{"formula": "titanium iron boride Ti2FeB6", "sg": "R-3m, #166", "xc": "PBEsol", "volume [Å³ per atom]": 8}
{"formula": "TaW2B6", "sg": "R-3m", "xc": "r2SCAN", "density of states within about 0.2 eV of the Fermi level [states/eV per atom]": 0.283}
{"formula": "MgSiPAs", "sg": "I212121", "xc": "TASK", "hole mass (harmonic mean over directions) [m_e]": 0.362}
{"formula": "Al5GaPAs5", "sg": "P3m1, #156", "xc": "r2SCAN", "lowest optical phonon at the zone centre (negative if imaginary) [cm⁻¹]": 45.03}
{"formula": "cadmium magnesium selenide Cd2MgSe3", "sg": "Imm2, #44", "xc": "r2SCAN", "density [g/cm³]": 4.814, "mean distance to the nearest neighbour [Å]": 2.601, "lattice constant a [Å]": 4.298, "lattice constant b [Å]": 12.87, "lattice constant c [Å]": 6.061, "mean distance from the Mg site to its 4 nearest neighbours [Å]": 2.575}
{"formula": "Hf-Mo-In compound Hf2MoIn", "sg": "Cmmm, #65", "xc": "LDA (VWN)", "density of states within about 0.4 eV of the Fermi level [states/eV per atom]": 0.593}
{"formula": "hafnium molybdenum silicide Hf2MoSi6", "sg": "C222, #21", "xc": "rMS-RPBEl", "calculated band gap [eV]": 0.0}
{"formula": "Pd", "sg": "Fm-3m", "case": "+1.6% uniaxial strain along [111]", "xc": "rSCAN", "density of states within about 0.2 eV of the Fermi level [states/eV per atom]": 2.153, "mean Fermi velocity [10⁵ m/s]": 2.929, "Drude plasma energy (mean over directions) [eV]": 7.336, "Drude plasma energy (in the basal plane) [eV]": 7.477, "Drude plasma energy (along c) [eV]": 7.044, "resistivity times mean free path, ρλ (mean over directions) [10⁻¹⁶ Ω m²]": 4.426, "measured": "unstrained Pd (Fm-3m): plasma energy = 5.46 eV (Drude fit by eye to infrared optical constants), plasma energy = 6.5 eV (crystalline, Drude fit)"}
{"formula": "sodium lithium aluminum selenide NaLiAl2Se4", "sg": "I-4, #82", "xc": "HSE06", "calculated smallest direct gap [eV]": 3.921}
{"formula": "NbK2O3F", "sg": "I4mm, #107", "xc": "AM05", "calculated band gap [eV]": 1.7}
{"formula": "rocksalt MgS", "xc": "PBEsol", "bulk modulus [GPa]": 79, "measured": "bulk modulus = 78.9 GPa (powder, high-pressure equation of state)"}
{"formula": "Ga2Al2InCuO8", "sg": "Imm2, #44", "xc": "PBEsol", "remark": "doubtful: the gap is so narrow that the bands may be crossed or inverted", "calculated band gap [eV]": 0.1}
{"formula": "Hf2PbSrS4O2", "sg": "Imm2, #44", "xc": "r2SCAN", "static permittivity": 34}
{"formula": "magnesium lead tin sulfide MgPb2SnS4", "sg": "P2/m, #10", "case": "-1.2% uniaxial strain along [100]", "xc": "PET-OMat-S (machine-learned potential)", "lowest optical phonon at the zone centre (negative if imaginary) [cm⁻¹]": 33.56}
{"formula": "1T-PdSe2", "case": "+2% uniaxial strain along [0001], other dimensions held", "xc": "WC", "density of states within about 0.2 eV of the Fermi level [states/eV per atom]": 0.412, "mean Fermi velocity [10⁵ m/s]": 4.854}
{"formula": "GdGaAl3", "sg": "I4mm", "xc": "HSE06", "energy of formation [eV per atom]": -0.4}